Simulation summary

* MnSnNi6 (P4/mmm), 1 + 1 superlattice: DFT-LDA magnetic moment 0.49 μB/atom
* Heusler MnFe2Si: rMS-RPBEl magnetic moment 0.75 μB/atom [observed: saturation moment per atom 0.625 μB (isothermal magnetization at 100 K)]